Simulation summary

TaRuBi in No. 216 was studied in TASK, where its computed band gap equals 1.11 eV. Within r2SCANh, MgI2 in P63mc is found to have a computed band gap of 4.56 eV. MgCd3Zn2Se6 in No. 156 ((11-20) plane strained biaxially by +1.6%) was studied in TM, where its computed band gap equals 0.91 eV. WTa2Mo6 in No. 162 was studied in HSE06, where its computed band gap equals 0.00 eV. Measurements on CuInS2 (I-42d) find a band gap of 1.5 eV (optical absorption and thermoreflectance). CuAu-ordered CuInS2 was studied in HSE06, where its computed band gap equals 1.17 eV. Within PBEsol+SOC, TaSi5C6 in No. 156 is found to have a computed band gap of 0.00 eV. In experiments on unstrained TiO2 (brookite, Pbca), the band gap is 3.2 eV. brookite TiO2 in Pbca (-1.6% uniaxial strain along [001]) was studied in HSE06, where its computed band gap equals 3.86 eV. ZnMoF6 in No. 148 was studied in BEEF-vdW, where its computed band gap equals 0.26 eV. Within HISS, Zr2Ag3 in No. 139 is found to have a computed band gap of 0.00 eV. SrMg2Bi2 in No. 139 ((001) plane strained biaxially by +1%) was studied in QSGW, where its computed band gap equals 0.38 eV. SbNS2Cl6 in No. 71 (1 GPa) was studied in PBEsol+D3, where its computed band gap equals 0.62 eV. Within vdW-DF3-opt1, Ba2YPdO6 in No. 225 is found to have a computed band gap of 0.00 eV. Measurements on unstrained Zr0.5Ti0.5O2 (alloy, Pbcn) find a band gap of 3.65 eV (diffuse reflectance at room temperature). Within DD-PBE0, ordered Zr0.5Ti0.5O2 in No. 5 ((001) plane strained biaxially by -1.5%) is found to have a computed band gap of 4.32 eV. Within mBEEF, MgCdSnSe3 in No. 8 is found to have a computed band gap of 0.45 eV. Experiment gives BaCu2GeSe4 (P31) a band gap of 1.91 eV (powder, optical). Within rev-vdW-DF2, BaCu2GeSe4 in No. 23 is found to have a computed band gap of 0.00 eV. Within r2SCAN+SOC, WTiSiC3 in No. 156 is found to have a computed band gap of 0.00 eV. Within HSE06, Ti2TaMoNb2C6 in No. 5 ((001) in-plane biaxial strain of -1.5%, no out-of-plane cell relaxation) is found to have a computed band gap of 0.00 eV. Sb2Se in P4/nmm was studied in HSE12+SOC, where its computed band gap equals 0.00 eV. Within r2SCAN, Ba2TiTaO6 in P4/mmm (on the lattice of Ba2ZrTaO6) is found to have a computed band gap of 0.00 eV. FrOsF6 in R-3m was studied in HSE06, where its computed band gap equals 3.72 eV. Zn2Al3InO8 in No. 166 was studied in sX-LDA, where its computed band gap equals 4.44 eV. Within mTASK, Sr2NF in No. 166 is found to have a computed band gap of 3.59 eV. Experiment gives unstrained GeO2 (rutile, P42/mnm) a band gap of 4.68 eV. Within PBE0, alpha-cristobalite GeO2 ((110) plane strained biaxially by +2%) is found to have a computed band gap of 6.20 eV. GaAl2B2N5 in Imm2 was studied in HSE12, where its computed band gap equals 4.22 eV.